DFT results

crystal & symmetry & system & theory & remark & result & measured \\
\hline
beta-sodium disulfide & P63/mmc, #194 & (11-20) plane strained biaxially by -3% & PBE & - & conduction-band effective mass 0.60 m₀ & - \\
Mg2ZnCu3 & R-3m, #166 & - & SevenNet-0 (machine-learned potential) & - & min. optical phonon freq. at Γ (imag. as negative) 85.49 1/cm & - \\
Cd4Sn2S4TeSe & Amm2, #38 & at the lattice parameters of Pb4Sn2S4TeSe & PBE & - & average distance from each atom to its closest neighbor 2.695 Å; mean first-shell distance at the Cd site 3.066 Å & - \\
wurtzite zinc selenide & P63mc, #186 & (0001) plane strained biaxially by +2% & PBEsol & doubtful & mean high-frequency relative permittivity 7.355; directionally averaged long-wavelength refractive index 2.712 & unstrained ZnSe (F-43m): refractive index = 2.4 (mean value); unstrained ZnSe (cubic, F-43m): electronic permittivity = 5.9 \\
LaLuSi2O7 & C2, #5 & +2.25% [100]/[010] shear strain & PBEsol & - & conduction-band effective mass 0.51 m₀ & - \\
AuTaO4 & P2/c, #13 & - & PBE & - & V/N 12.9 Å^3/atom & - \\
dhcp aluminum & - & external pressure of 6 GPa & PET-OMAD-S (machine-learned potential) & - & min. optical phonon freq. at Γ (imag. as negative) 111.0 1/cm & - \\
Ga2AlN3 & P63mc, #186 & - & HSEsol & - & calculated bandgap 3.81 eV & Ga2AlN3 (alloy, P63mc): band gap = 4.09 eV (film, photoluminescence peak) \\
ζ-niobium pentoxide & - & uniaxially strained by +1.6% along [010], zero transverse strain & HSE06+D3(BJ) & - & calculated lowest direct band-gap energy E_dir 4.159 eV & unstrained Nb2O5 (orthorhombic, Pbam): band gap = 3.5 eV \\
Sr2OS & R-3m, #166 & - & PBEsol & - & hole eff. mass (directional harmonic avg.) 0.603 m₀ & - \\
IrPtSi2 & Pmn21, #31 & uniaxially strained by +1% along [100], zero transverse strain & PBE & - & average DOS within approximately ±0.2 eV of the Fermi level 0.134 states/eV per atom; strain-induced change in total energy 1.348 meV atom⁻¹; uniaxial stress σ (positive in tension) 2.862 GPa & - \\
CsO3Cl & R3m, #160 & - & HSE06 & - & calculated bandgap 7.09 eV & - \\